Simulation summary

Crystal & Symmetry & Case & Functional & Remark & Highest-frequency Γ mode without LO–TO splitting [cm-1] & measured \\
\hline
TaCoAl$_{5}$ intermetallic & P4/mmm, No. 123 & - & DFT-HSE06 & without LO-TO splitting & 403 & - \\
F$_{4}$La$_{2}$S$_{2}$Sr & I4/mmm, No. 139 & +1% biaxial strain parallel to (001), zero out-of-plane strain & PET-MAD-S 1.6 (machine-learned potential) & without LO-TO splitting & 365 & - \\
W3MoSe4Te4 & Pmm2 & - & rVV10 & without LO-TO splitting & 293 & - \\
CF5NS2 & P-1 & at 2 GPa & rVV10 & without LO-TO splitting & 1881 & - \\
BeCdSeTe & P3m1, No. 156 & - & PET-OMat-S (machine-learned potential) & without LO-TO splitting & 517 & - \\
Ti$_{2}$Rh intermetallic & I4/mmm, No. 139 & -3% uniaxial deformation along [001] & rev-vdW-DF2 & without LO-TO splitting & 347 & - \\
D022 Ga$_{3}$Nb & - & uniaxial [001] strain of +1.6%, laterally clamped & DFT-r2SCAN & without LO-TO splitting & 248 & - \\
BC8 Si & - & +2.4% uniaxial deformation along [111] & DFT-r2SCAN & without LO-TO splitting & 448 & unstrained Si (diamond cubic, Fd-3m): highest zone-centre phonon = 520 cm⁻¹ (single crystal, micro-Raman) \\
Cs$_{4}$Cu$_{3}$Ag intermetallic & Pmm2, No. 25 & under biaxial strain of +2% in the (001) plane & PET-OMat-S (machine-learned potential) & without LO-TO splitting & 172 & - \\
SrO3 & Aea2 & at 15 GPa & DFT-r2SCAN & without LO-TO splitting & 961 & - \\
O$_{4}$SiSn & P222$_{1}$, No. 17 & - & rigid-ion Morse (force field) & without LO-TO splitting & 1032 & - \\
titanium gallium carbide Ti$_{3}$GaC & Cmcm, No. 63 & -1.6% uniaxial deformation along [001] & DFT-PBEsol & without LO-TO splitting & 649 & - \\